Simulation summary

r2SCAN meta-GGA run on Lu3Pd4 (R-3, No. 148), neutral vacancy on the Pd sublattice (site 3 of 3), 28-atom cell finished: density of states within about 0.4 eV of the Fermi level = 0.460 states/eV per atom
r2SCAN meta-GGA run on IrRhCoCu (P3m1, No. 156) finished: elastic constant C12 = 166.2 GPa, elastic constant C13 = 143.2 GPa, elastic constant C33 = 407.7 GPa, elastic constant C44 = 69.82 GPa, largest spin moment on one atom = 2.163 μB, Poisson's ratio (Hill average) = 0.311
DFT-LDA run on YAgSn2S4 (P2/m, No. 10) finished: calculated band gap = 0.40 eV
AM05 run on In2MnHfTiS6 (C2, No. 5) finished: net magnetic moment = 0.45 μB per atom
DFT-LDA run on In2GaTeSe2 (Cm, No. 8), sheet, 1 layer (remark: doubtful) finished: ionization potential = 5.63 eV
rVV10 run on ordered InTe0.5S0.5 (R3m, No. 160) finished: shear modulus (Hill average) = 11.79 GPa, Young's modulus (Hill average) = 30.82 GPa, elastic constant C11 = 53.10 GPa, elastic constant C12 = 19.25 GPa, elastic constant C13 = 15.04 GPa, elastic constant C33 = 39.11 GPa
HSE06 hybrid DFT run on KYbS2, (11-20) film, about 8 Å thick, with Cs for the outermost K (remark: 4f levels left out) finished: electron affinity = 1.41 eV
MS-PBEl run on Ba2Ti5O9 (P4/mmm, No. 123) finished: density of states within about 0.4 eV of the Fermi level = 0.328 states/eV per atom
r2SCAN meta-GGA run on TmPd2Sn (Fm-3m) finished: volume = 19.0 Å³ per atom [lab value: volume 19.14 Å³/atom (diffraction)]
DFT (PBEsol) run on Zn7S2Te5 (R3m, No. 160) finished: bulk modulus = 55 GPa
r2SCAN meta-GGA run on ZrPtAl (P-62c, No. 190) (remark: doubtful: the average over energy may be far from the value at the Fermi level itself, and can even change the other way) finished: density of states within about 0.4 eV of the Fermi level = 0.412 states/eV per atom
SevenNet-l3i5 (machine-learned potential) run on Cs2ReFBr5 (I4mm, No. 107) (remark: not the ground state) finished: lowest optical phonon at the zone centre (negative if imaginary) = -30.00 cm⁻¹